DFT results

r2SCAN meta-GGA gives SrCa2Sb2 [Pnma] an average volume per atom of 34.5 Å^3/atom.
r2SCAN+rVV10 predicts that 4H-tin disulfide [P63mc] has an average volume per atom of 23.1 Å^3/atom.
DFT (PBEsol) gives K2Na5O2Br3 [I4/mmm] an average volume per atom of 22.4 Å^3/atom.
DFT (PBE) predicts that Na2Ta3Se6 [P-62m] has an average volume per atom of 22.5 Å^3/atom.
optB86b-vdW predicts that Ga2Al3Ge3Te4 [Pmn21] has an average volume per atom of 28.1 Å^3/atom.
r2SCAN+rVV10 predicts that 2D layered perovskite cesium antimony iodide has an average volume per atom of 45.1 Å^3/atom. In experiments on it, the volume is 46.04 Å³/atom (diffraction).
r2SCAN+rVV10 gives Cs2BiCl4F [P4/mmm] an average volume per atom of 34.4 Å^3/atom.
r2SCAN+rVV10 gives Hg4SiSe6 [Cc] an average volume per atom of 26.3 Å^3/atom. In experiments on it, the volume is 25.87 Å³/atom (diffraction).
r2SCAN+rVV10 predicts that Sr3Sn4Se7 [Imm2] has an average volume per atom of 28.8 Å^3/atom.
r2SCAN meta-GGA gives Ca3Cu2Si2 [Immm] an average volume per atom of 22.4 Å^3/atom.
HSE06+D3 predicts that Zn2HfTiN4 [Pm] has an average volume per atom of 11.1 Å^3/atom.
r2SCAN meta-GGA gives SrCa2Ni9 [R-3m] an average volume per atom of 14.6 Å^3/atom.
r2SCAN meta-GGA gives LaNiZn4 [P-6m2] an average volume per atom of 16.9 Å^3/atom.
r2SCAN+rVV10 predicts that Li3LuI6 [C2] has an average volume per atom of 34.3 Å^3/atom.
r2SCAN meta-GGA predicts that Lu2OCl4 [P42/nnm] has an average volume per atom of 23.1 Å^3/atom.
r2SCAN+rVV10 gives aluminum arsenate [I41md] an average volume per atom of 8.9 Å^3/atom. Measurements on AlAsO4 (P3121) find a volume of 13.68 Å³/atom (diffraction).
r2SCAN+rVV10 gives TlAcTe2 [Fm-3m] an average volume per atom of 33.1 Å^3/atom.
r2SCAN meta-GGA gives ZnIn2Te2O10 [P42/mnm] an average volume per atom of 11.9 Å^3/atom.
r2SCAN meta-GGA predicts that Na2BiF5 [Cm] has an average volume per atom of 15.4 Å^3/atom.
r2SCAN meta-GGA gives ordered In0.5Ga0.5F3 [R-3] an average volume per atom of 13.0 Å^3/atom.
r2SCAN meta-GGA gives potassium zirconate [P63/mcm] an average volume per atom of 15.3 Å^3/atom. Measurements on K2ZrO3 (Pnma) find a volume of 18.20 Å³/atom (diffraction).
r2SCAN meta-GGA gives KPbBiF6 [P-6] an average volume per atom of 15.1 Å^3/atom.
r2SCAN meta-GGA gives EuSn2P2 [P-3m1] an average volume per atom of 27.2 Å^3/atom.
r2SCAN meta-GGA predicts that GdZrP [I4/mmm] has an average volume per atom of 21.3 Å^3/atom.
r2SCAN meta-GGA gives cubic perovskite rubidium magnesium chloride an average volume per atom of 25.1 Å^3/atom. Experimentally, RbMgCl3 (P63/mmc) has a volume of 25.54 Å³/atom (diffraction).
r2SCAN meta-GGA gives VGa2 [I41/amd] an average volume per atom of 14.7 Å^3/atom.
r2SCAN meta-GGA gives Rh7Zn4P6 [Im-3m] an average volume per atom of 13.8 Å^3/atom.
r2SCAN meta-GGA gives scandium oxysulfide [P-3m1] an average volume per atom of 13.5 Å^3/atom. Experiment gives Sc2O2S (P63/mmc) a volume of 13.43 Å³/atom (diffraction).
r2SCAN meta-GGA predicts that cubic cesium lead fluoride has an average volume per atom of 22.6 Å^3/atom. Experiment gives CsPbF3 (Pm-3m) a volume of 22.12 Å³/atom (diffraction).
r2SCAN meta-GGA predicts that Ba2Pa6OsIr [Fm-3m] has an average volume per atom of 32.2 Å^3/atom.
r2SCAN+D4 predicts that beta-TeO2 [Pbca] has an average volume per atom of 15.4 Å^3/atom. In the lab, it shows a volume of 15.36 Å³/atom (diffraction).
r2SCAN meta-GGA gives NbBS [R-3m] an average volume per atom of 14.6 Å^3/atom.